First-principles data

Calculations on In2B2N3As (Imm2) with PET-OMat-S (machine-learned potential) yield a cell volume per atom of 13.7 A^3/atom.
Calculations on wolframite-type NiMoO$_{4}$ (10 GPa) with PET-OMat-S (machine-learned potential) yield a cell volume per atom of 10.3 A^3/atom.
Calculations on orthorhombic In$_{2}$GaAlN$_{4}$ (Amm2) (uniaxial [100] strain of -0.5%) with PET-OMat-S+D3(BJ) (machine-learned potential) yield a cell volume per atom of 13.1 A^3/atom.
Calculations on rhombohedral PdAu$_{2}$Al$_{4}$ (R$\bar{3}$m) with DFT-r2SCAN yield a cell volume per atom of 17.9 A^3/atom.
With rev-vdW-DF2, we obtain for monoclinic ZrMnNi$_{4}$Te$_{6}$ (Pm) a cell volume per atom of 22.5 A^3/atom.
With MS1, we obtain for Ir4Zn3Si (I4/mmm) a cell volume per atom of 13.1 A^3/atom.
In experiments on NaSbS2 (P-1), the volume is 23.95 Å³/atom (diffraction). With PET-OMAD-S (machine-learned potential), we obtain for monoclinic NaSbS$_{2}$ (C2/m) a cell volume per atom of 22.6 A^3/atom.
With DFT-PBEsol, we obtain for monoclinic K$_{2}$TeBr$_{4}$I$_{2}$ (C2/m) ((010) biaxial strain, ε = -1%) a cell volume per atom of 35.7 A^3/atom.
Calculations on Y3ScGeBiS2 (Pm) with DFT-HSE06 yield a cell volume per atom of 23.9 A^3/atom.
With rMS-RPBEl, we obtain for tetragonal PtPd$_{2}$In (P4/mmm) a cell volume per atom of 15.9 A^3/atom.
With WC, we obtain for tetragonal Zn$_{2}$InSb$_{2}$ (I4/mmm) ((110) biaxial strain, ε = +2.4%) a cell volume per atom of 24.1 A^3/atom.
With r2SCAN+rVV10, we obtain for hcp Ar (P6$_{3}$/mmc) (4 GPa) a cell volume per atom of 25.4 A^3/atom.
In experiments on UCoAl4 (P-62m), the volume is 16.61 Å³/atom (293 K, diffraction). With DFT-r2SCAN, we obtain for hexagonal UCoAl$_{4}$ (P$\bar{6}$2m) (remark: doubtful) a cell volume per atom of 16.5 A^3/atom.
With DFT-r2SCAN, we obtain for cubic Ba$_{2}$PtCuZn$_{6}$ (Fm$\bar{3}$m) a cell volume per atom of 22.5 A^3/atom.
With GFN1-xTB (tight binding), we obtain for orthorhombic W$_{11}$Ru (Immm) a cell volume per atom of 16.9 A^3/atom.
With DFT-r2SCAN, we obtain for orthorhombic LaIrPb$_{2}$ (Cmcm) a cell volume per atom of 27.1 A^3/atom.
Calculations on Ta3VC2P2 (P-3m1) with DFT-PBEsol yield a cell volume per atom of 12.6 A^3/atom.
With EAM (force field), we obtain for orthorhombic Pt$_{3}$Au$_{7}$ (Amm2) a cell volume per atom of 16.4 A^3/atom.
Calculations on monoclinic PNO$_{2}$F$_{6}$ (C2/m) with rev-vdW-DF2 yield a cell volume per atom of 11.8 A^3/atom.
With DFT-r2SCAN, we obtain for Mg5Zn2Se3Te4 (R3m) a cell volume per atom of 29.0 A^3/atom.
With GFN1-xTB (tight binding), we obtain for monoclinic SnGeSi$_{6}$ (C2) (ordered, space group I$\bar{4}$) a cell volume per atom of 23.3 A^3/atom.
With PET-OMAD-S+D3(BJ) (machine-learned potential), we obtain for rhombohedral HgCd$_{2}$S$_{2}$Se (R3m) a cell volume per atom of 25.2 A^3/atom.
Calculations on RuGe4 (P3121) with PET-OMat-S (machine-learned potential) yield a cell volume per atom of 17.9 A^3/atom.
Calculations on Mn3Ge (P63/mmc) (+2.4% uniaxial strain along [1-100]) with DFT-PBEsol yield a cell volume per atom of 11.6 A^3/atom.
Measurements on Ba2Nb5O9 (P4/mmm) find a volume of 13.29 Å³/atom (diffraction). With DFT-PBEsol, we obtain for tetragonal Ba$_{2}$Nb$_{5}$O$_{9}$ (P4/mmm) a cell volume per atom of 13.1 A^3/atom.
Measurements on unstrained Mo4GaTe4Se4 (F-43m) find a volume of 23.03 Å³/atom (diffraction). With PET-OMat-S (machine-learned potential), we obtain for cubic Mo$_{4}$GaTe$_{4}$Se$_{4}$ (F$\bar{4}$3m) ((001) biaxial strain, ε = -0.75%) a cell volume per atom of 23.5 A^3/atom.
With DFT-PBEsol, we obtain for La2Ir3RhGe4 (P-4m2) (at 5 GPa) a cell volume per atom of 17.8 A^3/atom.
With DFT-r2SCAN, we obtain for MoCr2Ge (Ama2) (-1% biaxial strain in the (010) plane) a cell volume per atom of 12.8 A^3/atom.
Calculations on TiVO4 (C2/m) with DFT-r2SCAN yield a cell volume per atom of 11.7 A^3/atom.
With MS-B86bl, we obtain for monoclinic Ta$_{2}$Pd$_{4}$Au$_{3}$ (C2/m) a cell volume per atom of 15.8 A^3/atom.
With DFT-r2SCAN, we obtain for hexagonal PbCdSe$_{2}$ (P6$_{3}$mc) (uniaxial [11$\bar{2}$0] strain of -3%) a cell volume per atom of 30.2 A^3/atom.
Calculations on cubic NbMnFeGa (P$\bar{4}$3m) with DFT-r2SCAN yield a cell volume per atom of 14.4 A^3/atom.